KAgC2 (space group P4/mmm, tetragonal), -0.75% biaxial strain in the (110) plane | DFT-HSE06 | a 4.303 Å | unit cell dimension c 5.277 Å | density 2.906 g/cm³ | average nearest-neighbour interatomic distance 1.895 Å | minimum distance from K to its nearest neighbors 3.090 Å | longest K bond length in the first coordination shell 3.119 Å
PtCu3 (space group Cmmm, orthorhombic) | EAM (force field) (remark: doubtful: it relaxed to a cell whose proportions differ from the given one's by over 8%; without LO-TO splitting) | highest phonon wavenumber at q = 0 (without LO–TO splitting) 278 cm-1
RbCa2Cl5 (space group Immm, orthorhombic), +1.2% shear strain between [010] and [100] | DFT-PBEsol | calculated Eg 4.76 eV
NaLiPd3O4 (space group Imm2, orthorhombic) | DFT-PBEsol | electron effective mass m* 1.30 m₀
ZrCuPdAl (space group F-43m, cubic) | DFT-r2SCAN | dimensionless electron–phonon coupling λel-ph 0.539 | electronic mean free path ℓ at 300 K 4.511 nm
LiTaIrGa (space group F-43m, cubic) | DFT-HSE06 | calculated lowest direct bandgap 2.107 eV
La2Sc2Sn2N (space group I4/mmm, tetragonal) | DFT-PBEsol (remark: doubtful) | electron-phonon resistivity at 300 K 97.2 uOhm cm
Li2TlAlSe4 (space group I-4, tetragonal), -3% biaxial strain in the (001) plane | DD-PBE0 | calculated lowest direct bandgap 2.431 eV
YGaN2 (space group P-4m2) | DFT-r2SCAN | calculated Eg 0.79 eV
CdHg5S4Te2 (space group P3m1, trigonal), +3% uniaxial strain along [11-20] | Stillinger-Weber (force field) | cell volume per atom 27.8 Å^3/atom
ScPtPd2 (space group P4/mmm, tetragonal), at 10 GPa | DFT-PBEsol (remark: without LO-TO splitting) | highest phonon wavenumber at q = 0 (without LO–TO splitting) 248 cm-1
ZnInAlS4 (space group I-4), +3% biaxial strain in the (100) plane | DFT-PBEsol | calculated Eg 1.96 eV
HfSe2Br2 (space group C2/m, monoclinic) | BEEF-vdW | electron effective mass m* 0.79 m₀
Na2PdO2 (space group R-3m, rhombohedral) | PBEsol+DMFT | largest long-lived d-shell local moment in the paramagnetic state 1.170 Bohr magnetons | max. instantaneous d moment 1.484 Bohr magnetons | quasiparticle mass renormalization 3.678
ScGaAl2N4 (space group Cm), -1% uniaxial strain along [001] | DFT-r2SCAN | cell volume per atom 11.6 Å^3/atom
TiNi5P (space group P4/mmm, tetragonal) | DFT (LDA) | density of states N(E) averaged over approximately EF ± 0.2 eV 0.519 states/eV per atom
Sc2Ru3Pt (space group R-3m) | DFT-r2SCAN (remark: without LO-TO splitting) | highest phonon wavenumber at q = 0 (without LO–TO splitting) 296 cm-1
PtNi2Al3 (space group P4/mmm, tetragonal) | GAM | cell volume per atom 13.0 Å^3/atom
SrAuSn (space group P6_3/mmc, hexagonal), on the lattice of BaAuSn | DFT-r2SCAN (remark: doubtful) | basal-plane resistivity due to electron-phonon scattering at 300 K 75.32 uOhm cm | ρc (phonon-limited, 300 K) 533.2 uOhm cm | dimensionless electron–phonon coupling λel-ph 1.263
AlY2Sc (space group P4/mmm) | DFT-HSE06 | B0 53 GPa
C40 vanadium disilicide, +0.75% shear strain between [11-20] and [1-100] | LDA (VWN) | density of states N(E) averaged over approximately EF ± 0.2 eV 0.583 states/eV per atom
AgLa2Y (space group P4mm, tetragonal) | DFT-PBEsol | density of states N(E) averaged over approximately EF ± 0.2 eV 1.400 states/eV per atom | average electron speed at the Fermi level 2.645 10⁵ m/s | Hill-averaged shear modulus GH 19.70 GPa | Young's modulus (Voigt–Reuss–Hill average) 49.99 GPa | elastic stiffness constant C11 60.98 GPa | elastic stiffness constant C12 24.21 GPa
WRu5 (space group P-62m, hexagonal) | HISS | calculated Eg 0.00 eV
RhSn2 (space group I4/mcm, tetragonal) | DFT (LDA) | density of states N(E) averaged over approximately EF ± 0.4 eV 0.396 states/eV per atom
BaSrLaTaO6 (space group Cm, monoclinic) | DFT-HSE06 (remark: doubtful: it includes the strain energy of another functional's geometry) | mixing enthalpy with respect to C2/m Ba2LaTaO6 and C2/m Sr2LaTaO6 5.437 meV per atom
RbFeIrAs2 (space group I-4m2, tetragonal) | DFT-r2SCAN | density 7.307 g/cm³ | average nearest-neighbour interatomic distance 2.639 Å | mean interatomic distance between iridium and its 4 nearest neighbouring atoms 2.419 Å | mean interatomic distance between iron and its 4 nearest neighbouring atoms 2.419 Å
TaNbW2C2 (space group Pm, monoclinic) | vdW-DF-cx | density of states N(E) averaged over approximately EF ± 0.4 eV 0.389 states/eV per atom
BaMgSbF (space group P4/nmm, tetragonal) | N12-SX | calculated Eg 1.45 eV
WZ indium phosphide, -1.6% uniaxial strain along [11-20] | Vashishta (force field) | cell volume per atom 25.7 Å^3/atom [measured: unstrained InP (F-43m): volume 25.27 Å³/atom (diffraction)]
Ba6NaCd2In3 (space group Immm, orthorhombic) | DFT-r2SCAN | a 6.042 Å | b-axis length 8.609 Å | unit cell dimension c 18.16 Å | density 4.979 g/cm³ | average nearest-neighbour interatomic distance 3.667 Å | minimum distance from Na to its nearest neighbors 3.789 Å
stannite Ag2CoSnS4 | r2SCAN-L | highest spin moment of any atom 2.331 Bohr magnetons
Si3Ge2Sn (space group I-4m2, tetragonal), -3.6% uniaxial strain along [001], other dimensions held | vdW-DF3-opt2 | ΔE vs. the undeformed cell 11.44 meV per atom | σ_uniaxial (tensile > 0) -4.310 GPa